- Ni4Si3Ge [Pm], -1.5% biaxial strain in the (010) plane: PBE average volume per atom 12.5 Å³/atom
- HfTi₂Cr₂N₅ [R3m, no. 160]: LDA D(E) averaged from about 0.2 eV below to about 0.2 eV above EF 0.410 states/eV per atom, spin polarisation near the Fermi level -5.82 %, largest single-site spin moment (m_max) 1.865 μ_B
- Ga4Te3S [P3m1], -1% biaxial strain in the (0001) plane: PBE+D3(BJ) (remark: without LO-TO splitting) highest-frequency Γ mode without LO–TO splitting 292 cm-1
- ordered W₀.₅Mo₀.₅O₃ [Fm3̄m, no. 225], uniaxial strain ∥ [111]: +1%: TPSS average volume per atom 14.1 Å³/atom
- AuCuIn₂O₄ [C2/m, no. 12], -2.4% [100] uniaxial strain, lateral dimensions fixed: PBEsol avg. NN distance rNN 1.966 Å, shortest In–X distance (X in the first shell) 2.158 Å, d_max from In to its first coordination shell 2.177 Å
- Sn₂Ge₂SeTe₃ [Cm, no. 8], +1.5% [001] uniaxial strain, lateral dimensions fixed: GLLB-SC mh* (harmonic average over directions) 0.341 m_e
- BaWO₃ [Pm3̄m, no. 221]: PET-OMAD-S (machine-learned potential) average volume per atom 13.1 Å³/atom
- Sn₂Ge₅Pb [R3m, no. 160]: LDA average volume per atom 26.4 Å³/atom
- Y2GaAlN4 [P3m1]: PBE mass density 4.633 g cm⁻³, avg. NN distance rNN 2.018 Å, lattice parameter a 3.524 Å, lattice parameter c 11.02 Å, mean distance d_avg of the 4 nearest atoms from the Y site 2.211 Å
- BaPO₃ [P2₁/c, no. 14], uniaxial strain ∥ [100]: -1.5%: PBEsol average volume per atom 17.4 Å³/atom
- Ba₂HfReO₆ [P4/mmm, no. 123]: SCAN calculated bandgap energy 0.00 eV
- β-lithium phosphate [Pmn2₁, no. 31], uniaxial strain ∥ [001]: +0.8%: rSCAN calculated direct gap Eg,dir 6.592 eV; vs experiment: unstrained Li3PO4 (Pnma): optical gap = 8.37 eV (single crystal, 78 K, optical absorption edge at K = 100 cm-1)
- SrMnSbF [P4/nmm, no. 129], uniaxial strain ∥ [001]: +3%: PET-OMat-S (machine-learned potential) average volume per atom 19.4 Å³/atom
- dhcp magnesium: RPBE (remark: doubtful) avg. Fermi velocity vF 8.615 10⁵ m/s
- hexagonal lithium phosphide, +1% biaxial strain parallel to (0001): PBEsol (remark: without LO-TO splitting) highest-frequency Γ mode without LO–TO splitting 488 cm-1
- WCrN₂ [P3m1, no. 156], fixed WMoN₂ cell: PBE avg. NN distance rNN 1.992 Å, mean distance d_avg of the 4 nearest atoms from the Cr site 1.930 Å